{"compound": "(010)-oriented LiSrBO₃ surface", "space_group": "P2₁/c, no. 14", "system": "O termination above Li, from the bulk band edges", "method": "HSE06", "ionisation energy [eV]": 6.56}
{"compound": "(10-10)-oriented hexagonal tungstia surface", "space_group": "P6/mmm, no. 191", "system": "a half-occupied layer of WO termination above 2 O, from the bulk band edges", "method": "HSE06", "ionisation energy [eV]": 9.11}
{"compound": "(100)-oriented Ba₂LaBiO₆ surface", "space_group": "C2/m, no. 12", "system": "2 O termination above LaBi, from the bulk band edges", "method": "r²SCAN", "ionisation energy [eV]": 5.32}
{"compound": "diniobium pentoxide (Nb₂O₅)", "space_group": "C2, no. 5", "system": "(001)-oriented surface, O termination above Nb, from the bulk band edges", "method": "HSE06", "ionisation energy [eV]": 9.72, "measured": "Nb2O5 (phase not stated): ionisation energy 7.79 eV"}
{"compound": "(001)-oriented Ba₃Sr₄O₇ surface", "space_group": "Immm, no. 71", "system": "a half-occupied layer of BaO termination above SrO, from the bulk band edges", "method": "r²SCAN", "ionisation energy [eV]": 3.12}
{"compound": "(0001)-oriented LN-type zinc tin trioxide surface", "system": "a half-occupied layer of Sn termination above Zn, from the bulk band edges", "method": "HSE06", "ionisation energy [eV]": 7.41}
{"compound": "(001)-oriented CsCd₄As₃ surface", "space_group": "P4/mmm, no. 123", "system": "a half-occupied layer of Cs termination above As, from the bulk band edges", "method": "r²SCAN+rVV10", "ionisation energy [eV]": 2.00}
{"compound": "(10-10)-oriented Ba₂Zn₂O₂TeSe surface", "space_group": "P3m1, no. 156", "system": "a half-occupied layer of Zn₂O₂ termination above BaSe, from the bulk band edges", "method": "r²SCAN", "ionisation energy [eV]": 4.21}
{"compound": "(10-1)-oriented KAl₂Br₇ surface", "space_group": "P2₁/c, no. 14", "system": "a half-occupied layer of Br termination above Br, a half-occupied layer of Br and AlBr, from the bulk band edges", "method": "HSE06", "ionisation energy [eV]": 8.11}
{"compound": "(130)-oriented post-perovskite calcium metastannate surface", "system": "CaO termination above 2 O, from the bulk band edges", "method": "r²SCAN", "ionisation energy [eV]": 5.39, "measured": "CaSnO3 (Pnma): ionisation energy 8.207 eV (film, 17 nm, in situ UPS)"}
{"compound": "anti-Ruddlesden–Popper Ca4As2O", "space_group": "I4/mmm", "system": "(101) surface, ending in Ca over As, from the bulk band edges", "method": "r²SCAN", "ionisation energy [eV]": 3.04}
{"compound": "Cd4Te3Se", "space_group": "P-43m", "system": "(100) surface, ending in half a plane of Cd over TeSe, from the bulk band edges", "method": "r²SCAN+rVV10", "ionisation energy [eV]": 5.40}
{"compound": "Mg2HgZnSe4", "space_group": "I-42m", "system": "(001) surface, ending in half a plane of HgZn over 2 Se, from the bulk band edges", "method": "HSE06", "ionisation energy [eV]": 6.55}
{"compound": "(102)-oriented juangodoyite Na₂Cu(CO₃)₂ surface", "system": "NaO termination above O, from the bulk band edges", "method": "HSE06", "ionisation energy [eV]": 7.28}
{"compound": "(10-1)-oriented CuTi(PO₄)₂ surface", "space_group": "P2₁/m, no. 11", "system": "2 O termination above O, from the bulk band edges", "method": "r²SCAN", "ionisation energy [eV]": 7.68}
{"compound": "(011)-oriented LaCuTeSe surface", "space_group": "P2₁/c, no. 14", "system": "Cu termination above Te, from the bulk band edges", "method": "HSE06", "ionisation energy [eV]": 4.74}
{"compound": "(001)-oriented Ba₃MgGeN₄ surface", "space_group": "Pnna, no. 52", "system": "3 Ba termination above 2 N, from the bulk band edges", "method": "r²SCAN", "ionisation energy [eV]": 2.01}
{"compound": "LiBH4·H2O", "space_group": "P21/c", "system": "(010) surface, ending in 2 H over O, from the bulk band edges", "method": "r²SCAN+rVV10", "ionisation energy [eV]": 7.58}
{"compound": "(111)-oriented Ca₂TiO₄ surface", "space_group": "Fddd, no. 70", "system": "Ca termination above O, from the bulk band edges", "method": "HSE06", "ionisation energy [eV]": 5.26}
{"compound": "lutetium orthothiophosphate (LuPS₄)", "space_group": "P2₁/c, no. 14", "system": "(110)-oriented surface, S termination above 2 S, from the bulk band edges", "method": "HSE06", "ionisation energy [eV]": 7.08}
{"compound": "Cu3POSe3", "space_group": "Cm", "system": "(110) surface, ending in half a plane of Se over CuSe, from the bulk band edges", "method": "r²SCAN", "ionisation energy [eV]": 5.16}
{"compound": "(10-3)-oriented SbAs₃Te₆ surface", "space_group": "P2₁/m, no. 11", "system": "Te termination above AsTe, Sb, a half-occupied layer of Te and 2 Te, from the bulk band edges", "method": "HSE06", "ionisation energy [eV]": 4.89}
{"compound": "Li4Sr3Si2N6", "space_group": "C2/m", "system": "(110) surface, ending in half a plane of Sr over N, from the bulk band edges", "method": "HSE06", "ionisation energy [eV]": 2.25}
{"compound": "(01-12)-oriented MgMn(CO₃)₂ surface", "space_group": "R-3, no. 148", "system": "a half-occupied layer of C₂O₂ termination above 2 O, from the bulk band edges", "method": "HSE06", "ionisation energy [eV]": 7.94}